Computed values

[PBE0@PBE] KPO3 (space group R3m): calculated lowest direct band-gap energy E_dir = 6.147 eV
[r2SCAN meta-GGA] rhombohedral MgHfO3 (space group R32, No. 155): calculated lowest direct band-gap energy E_dir = 4.747 eV
[GW (G0W0@HSE06)] trigonal CsGeTlCl6 (space group P312, No. 149): calculated lowest direct band-gap energy E_dir = 4.077 eV
[HSE06 hybrid DFT] orthorhombic Mg2CdZnO4 (space group Pmmm, No. 47): calculated lowest direct band-gap energy E_dir = 2.668 eV
[TASK] rhombohedral CdIn4P4S (space group R3m, No. 160): calculated lowest direct band-gap energy E_dir = 1.615 eV
[HSE06 hybrid DFT] CuAu-ordered CuGaS2: calculated lowest direct band-gap energy E_dir = 1.737 eV [lab value: CuGaS2 (chalcopyrite, I-42d): band gap 2.43 eV]
[r2SCAN meta-GGA] rhombohedral In2Ga3P3As2 (space group R3m, No. 160), +0.5% biaxial strain in the (11-20) plane: calculated lowest direct band-gap energy E_dir = 0.505 eV
[r2SCAN+SOC] orthorhombic Sr2OIBr (space group Ima2, No. 46), +1.5% biaxial strain in the (100) plane, other dimensions held: calculated lowest direct band-gap energy E_dir = 3.892 eV
[r2SCANh] rhombohedral LaPO3 (space group R3m, No. 160): calculated lowest direct band-gap energy E_dir = 4.800 eV
[HISS] orthorhombic Li2O (space group Pnma, No. 62), -0.5% uniaxial strain along [010]: calculated lowest direct band-gap energy E_dir = 8.660 eV
[HSE12s] rhombohedral AlSe (space group R-3m, No. 166): calculated lowest direct band-gap energy E_dir = 2.878 eV
[DD-r2SCANH] rock-salt MgSe (space group Fm-3m, No. 225), +2.4% uniaxial strain along [001]: calculated lowest direct band-gap energy E_dir = 4.134 eV [lab value: unstrained MgSe (zinc blende, F-43m): band gap 4.05 eV (300 K)]
[DFT-LDA] tetragonal Sc4InN5 (space group I4/m, No. 87): calculated lowest direct band-gap energy E_dir = 1.362 eV
[DSH] triclinic AlPSSe3 (space group P1, No. 1): calculated lowest direct band-gap energy E_dir = 3.185 eV
[HSE06 hybrid DFT] tetragonal InB4P4Sb (space group I-4, No. 82): calculated lowest direct band-gap energy E_dir = 2.171 eV
[DFT (PBEsol)] orthorhombic RbCu2VS4 (space group Ama2, No. 40), +6.75% shear strain between [100] and [010]: calculated lowest direct band-gap energy E_dir = 1.224 eV [lab value: unstrained RbCu2VS4 (Ama2): band gap 1.45 eV (optical measurement)]